antifluorite Be2B; DFT (r2SCAN); volume 8.0 Å³/atom [experimental value: volume 8.49 Å³/atom (diffraction)]